Within LDA, ordered PbS$_{0.5}$Se$_{0.25}$Te$_{0.25}$ (P4mm) is found to have a volume of 27 Å³/atom.

Within HSE06, ordered CdS$_{0.4}$Te$_{0.6}$ (Imm2) is found to have a volume of 31 Å³/atom.

Within LDA, intermetallic MgSr$_{2}$Al$_{7}$ (P$\bar{4}$m2) is found to have a volume of 22 Å³/atom.

Within PET-MAD-S 1.6 (machine-learned potential), intermetallic MgScTa (P3m1) is found to have a volume of 21 Å³/atom.

Within LDA, intermetallic VRh$_{2}$Ga (Fm$\bar{3}$m) is found to have a volume of 13 Å³/atom.

Within OFR2, Ba2TaNO3 (Cmcm) is found to have a volume of 16 Å³/atom.

Within r²SCAN, the tungsten gallium carbide W$_{2}$GaC (R3m) ((0001) plane strained biaxially by -1.2%) is found to have a volume of 13 Å³/atom.

Within HSE12s, RbK₂AgO₂ (I4/mmm) is found to have a volume of 23 Å³/atom.

Within SevenNet-l3i5 (machine-learned potential), intermetallic Ir$_{2}$Ru (Immm) is found to have a volume of 14 Å³/atom.

Within PBEsol, Ge7Sn3 (Imm2) is found to have a volume of 26 Å³/atom.

Within PET-OMat-S (machine-learned potential), intermetallic Y$_{3}$Al (Pm$\bar{3}$m) is found to have a volume of 27 Å³/atom.

Hg7Sn (Fm-3m) was studied in HSE12, where its volume equals 25 Å³/atom.

ordered MgSn$_{0.5}$Ge$_{0.5}$P$_{2}$ (I$\bar{4}$) was studied in r²SCAN, where its volume equals 23 Å³/atom.

the strontium gallium sulfide Sr$_{3}$Ga$_{2}$S$_{6}$ (I4/mmm) was studied in r²SCAN, where its volume equals 24 Å³/atom.

Within PET-OMat-S (machine-learned potential), silver fluoride (P6$_{3}$/mmc) is found to have a volume of 15 Å³/atom. As measured, AgF (Fm-3m) has a volume of 14.89 Å³/atom (diffraction).

Within PET-MAD-S 1.6 (machine-learned potential), intermetallic CaScGa (P4/nmm) is found to have a volume of 26 Å³/atom.